Simulation summary

1. Cd3STe2 (No. 156), neutral Te vacancy (site 4 of 4), 48 atoms per supercell: HSE06 calculated largest energy gap near the Fermi level 1.008 eV, calculated energy of the lowest unoccupied state relative to the highest occupied state 1.008 eV
2. Cd7S3SeTe3 (R3m), neutral Te vacancy (site 3 of 3), 42-atom cell: HSE12 calculated largest energy gap near the Fermi level 1.230 eV, calculated energy of the lowest unoccupied state relative to the highest occupied state 1.230 eV
3. CuHg2GaTe4 (No. 82), neutral antisite Te on the Hg sublattice (site 1 of 2), 32 atoms per supercell: HSE06 calculated largest energy gap near the Fermi level 0.566 eV, calculated energy of the lowest unoccupied state relative to the highest occupied state 0.566 eV
4. Cd4HgZn3Se8 (No. 156), Sb at the Se position (site 4 of 8), 1/24 substitution: HSE06 (remark: doubtful: a missing or small moment may come from starting with too little spin, or none) calculated largest energy gap near the Fermi level 0.685 eV, total spin moment per cell 0.000 μ_B, highest spin moment of any atom 0.000 μ_B
5. CsYZnTe3 (No. 63), Bi at the Te position (6-fold site), 1/18 substitution: HSE06 calculated largest energy gap near the Fermi level 1.507 eV, calculated energy of the lowest unoccupied state relative to the highest occupied state 0.000 eV
6. tetragonal LaVO4 (I41/amd): DD-PBE0 calculated largest energy gap near the Fermi level 5.402 eV, calculated energy of the lowest unoccupied state relative to the highest occupied state 5.402 eV; vs measured: LaVO4 (monoclinic monazite, P21/c): band gap = 3.5 eV (powder)
7. GeAs2Te4 (R-3m), V substituting for Ge, 1 in 4: GW (G0W0@HSE06) (remark: doubtful) calculated largest energy gap near the Fermi level 0.415 eV, calculated energy of the lowest unoccupied state relative to the highest occupied state 0.415 eV
8. ordered CdS0.5Te0.5 (No. 156), neutral antisite Te on the Cd sublattice (site 4 of 6), 36 atoms per supercell: M06-2X calculated largest energy gap near the Fermi level 3.229 eV, calculated energy of the lowest unoccupied state relative to the highest occupied state 3.229 eV
9. H2VO3 (No. 15), Ta at the vanadium position, dopant: Ta, 12.5%: r2SCANh (remark: doubtful) calculated largest energy gap near the Fermi level 1.244 eV
10. Rb2KTeH (P4/mmm): vdW-DF-cx calculated largest energy gap near the Fermi level 2.508 eV, calculated energy of the lowest unoccupied state relative to the highest occupied state 2.508 eV
11. CdSiP2 (No. 122): DD-r2SCANH calculated largest energy gap near the Fermi level 2.111 eV, calculated energy of the lowest unoccupied state relative to the highest occupied state 2.111 eV; vs measured: band gap = 2.1 eV (single crystal)
12. MgZn3Se2Te2 (No. 8), P at the Te position (next to 2 Mg and 2 Zn), dopant: P, 12.5%: HSE06 calculated largest energy gap near the Fermi level 1.415 eV, calculated energy of the lowest unoccupied state relative to the highest occupied state 0.000 eV